Calculated properties

TiRu2Si (No. 225) by HSE06 => calculated band gap 0.75 eV; vs measured: band gap = 0.24 eV (polycrystal)
CaScAuTe3 (No. 11), (010) surface plane, t_film = 10.3 Å by r²SCAN => valence band maximum below the vacuum level 4.62 eV
Ba2YMoO6 (Fm-3m), (110) surface, 11.8 Å film by r2SCAN+SOC => work function Φ 3.03 eV
CuSbTe (P213), P substituting for Te, 1 in 8 by r2SCAN+SOC => density of states N(E) averaged over approximately EF ± 0.4 eV 0.453 states/eV per atom
monoclinic Ba2BiSbO6 by MACE-MPA-0 (machine-learned potential) => volume per atom 16.3 Å³/atom; vs measured: volume = 15.54 Å³/atom (diffraction)
Y5ZrSb6 (No. 12), neutral missing Sb atom (v_{Sb}) (site 2 of 2), 36 atoms per supercell, pure elements as reference by HSE06 (remark: doubtful: it includes the strain energy of another functional's geometry) => defect formation enthalpy ΔHf 3.58 eV
HfAuZn4 (P6/mmm) by MS-PBEl => density of states N(E) averaged over approximately EF ± 0.4 eV 0.348 states/eV per atom
spinel Mg2VO4, Au atom occupying a vanadium lattice site (Au_{V}), 1-in-4 replacement by HSE06 (remark: doubtful) => M_tot per cell 1.333 μB
BiIn3Sb2Te9 (No. 1), neutral missing Te atom (v_{Te}) (site 3 of 9), 30 atoms per supercell, pure elements as reference by rev-vdW-DF2 (remark: doubtful: it includes the strain energy of another functional's geometry) => defect formation enthalpy ΔHf 1.35 eV
FeZn2 (No. 139), (110) surface plane, t_film = 3.6 Å by LDA => magnetic moment 0.85 μB per atom
Mo2IrCo (No. 123) by HSE06 => density of states N(E) averaged over approximately EF ± 0.2 eV 0.410 states/eV per atom, average electron speed at the Fermi level 7.793 10⁵ m/s
Hg2ZnSTe2 (No. 8) by LDA (remark: doubtful: it includes the strain energy of another functional's geometry) => E_f -0.25 eV atom⁻¹
Y4RuIr2 (R-3m), neutral Y vacancy (7-fold site), 28-atom cell by HSE06 => density of states N(E) averaged over approximately EF ± 0.4 eV 0.471 states/eV per atom
Pt3Ni5GeSi3 (No. 6) by r2SCAN+SOC => density of states N(E) averaged over approximately EF ± 0.4 eV 0.228 states/eV per atom
Zr6MoRh (I4/mmm), (100) surface, 7.0 Å film by r2SCAN+D3(BJ)-ATM => surface energy γ 1.86 J/m^2
Ta5W (No. 65) by HSE06 => calculated band gap 0.00 eV
wurtzite-derived ZnTiN2 by HSE06 => calculated min. direct gap 4.024 eV
Hf3CN2 (P4/mmm), neutral N vacancy (site 3 of 3), 48-atom cell by r²SCAN => density of states N(E) averaged over approximately EF ± 0.4 eV 0.231 states/eV per atom
Cd4Zn2Se3STe2 (No. 8) by PBEsol+D3(BJ) (remark: doubtful: it includes the strain energy of another functional's geometry) => E_f -0.36 eV atom⁻¹
Fr2TlTaO4 (No. 44), neutral Tl-on-Ta antisite defect (Tl_{Ta}), supercell size: 32 atoms by r²SCAN => M_tot per cell 2 μB, largest local magnetic moment (spin contribution) 0.464 μB
cubic perovskite SrTiO3, Bi atom occupying a Sr lattice site (Bi_{Sr}), 1-in-8 replacement by r²SCAN => a-axis lattice constant 3.914 Å, ⟨d⟩ from the doped site to its 12 NNs 2.726 Å, change in cell volume per atom 0.070 %
Ta3Al2C (No. 213), Cd atom occupying an Al lattice site (Cd_{Al}), Cd doping level: 6.25% by r²SCAN => a-axis lattice constant 7.070 Å, ⟨d⟩ from the doped site to its 12 NNs 2.901 Å, change in cell volume per atom 0.476 %
wolframite-type InVO4 by PBEsol+DMFT => largest paramagnetic-state d-shell local moment at long times 0.000 μB, maximum instantaneous local moment of a d shell 1.454 μB
TlHCl2 (No. 11), In atom occupying a Tl lattice site (In_{Tl}), 1-in-8 replacement by vdW-DF (remark: doubtful: it relaxed to a cell whose proportions differ from the given one's by over 8%) => substitution energy 0.30 eV